Simulation summary

Compound, Space group, Method, Result, experimental value
Ca3Bi5, I-4m2, r2SCAN+rVV10, states at the Fermi level per eV per atom of its element (Ca 3d) 0.28; states at the Fermi level per eV per atom of its element (Bi 6s) 0.028; states at the Fermi level per eV per atom of its element (Bi 6p) 0.44, -
Ti6MnRu5, Immm, r²SCAN, absorption of a small sphere in water (400 to 700 nm) 6.6 μm²/μm³; absorption of a small sphere in water (700 to 1350 nm) 2.6 μm²/μm³, -
Zr2AlN, R-3m, r²SCAN, theoretical band gap 0.00 eV, -
Cs2Mg2SnTe4, C2/m, r2SCAN+rVV10, theoretical least direct gap 1.66 eV; theoretical band gap with spin-orbit coupling 1.40 eV, -
Pt12Al3Sb, P4/mmm, r²SCAN, interband ε2 (3 eV) 21; interband ε2 (5 eV) 7.4, -
Ca3SeO6, P21/c, r2SCAN shifted to the HSE06 gap, refractive index at long wavelengths 1.84; electronic permittivity 3.39; refractive index at 589 nm 1.87; birefringence at long wavelengths 0.014; birefringence at 589 nm 0.015; Abbe number 49, -
BaAgTeCl, P4/nmm, r2SCAN+rVV10, volume 28.6 Å³/atom, -
C11H6Li2N6O, Ima2, r2SCAN+SOC, r2SCAN gap with the coupling 3.15 eV, -
Cs3VOF5, I4mm, r2SCAN+U, mean spins with what they induce (V) 1 μB, -
Hf3Co2Cu, Cmmm, r²SCAN, states at the Fermi level 0.48 per eV per atom, -
NaZn2(HPO4)(PO4), P-1, r²SCAN, elastic constant (C11) 98.2 GPa; elastic constant (C12) 30.6 GPa; elastic constant (C13) 30.6 GPa; elastic constant (C22) 75.0 GPa; elastic constant (C23) 30.4 GPa; elastic constant (C33) 64.8 GPa, -
KAgCl2 (potassium dichloroargentate(I)), Cmcm, r2SCAN+rVV10, energy of formation -1.45 eV/atom, -
Cs2LiMnBr6, P-3m1, r2SCAN+U+rVV10, magnetisation 0.15 T; spin polarisation at Fermi level 100 %, -
CaZrBi2, R-3m, r2SCAN+rVV10, resistivity times mean free path along worst axis 68.6 ×10⁻¹⁶ Ω m², -
LaAgAl, C2/m, r²SCAN, nearest neighbours (Al–Al) 2.61 Å; nearest neighbours (Ag–Al) 2.71 Å; nearest neighbours (La–Ag) 3.20 Å, -
Hf2ZrCu4Ge4, Immm, r²SCAN, energy of formation -0.45 eV/atom, -
NaTaS3, C2/c, r²SCAN, cohesive energy with spin-orbit coupling 4.68 eV/atom, -
Zr2Pd5Pt5, C2/m, r²SCAN, mean Bader charge (Zr) 1.91 e; mean Bader charge (Pd) -0.17 e; mean Bader charge (Pt) -0.59 e, -
La2ScTiO6, P21/c, r2SCAN+U, electron density of states mass 0.86 m_e; effective density of conduction states at 300 K 2e+19 per cm³; distance to the next conduction band of its spin 0.15 eV; distance to the conduction bottom of the other spin 0.28 eV; hole mass 7.9 m_e; hole density of states mass 11 m_e, -
LaYIr4Si4, P4/mmm, r²SCAN, energy of formation -1.15 eV/atom, -
Zr3Cu4Si2, P-62m, r²SCAN, volume 15.4 Å³/atom, volume 15.55 Å³/atom (diffraction)
CsIn2AcBr6, R3, r2SCAN+rVV10, volume 39.7 Å³/atom, -
Ta6MoFe5, Cmmm, r²SCAN, volume 14.7 Å³/atom, -
NdSe2, P21/c, r2SCAN+rVV10, shear modulus 41.6 GPa; Young's modulus 105 GPa; Poisson ratio 0.26; density 6.76 g/cm³; hydrostatic bulk modulus 74.1 GPa; universal anisotropy index 0.38, -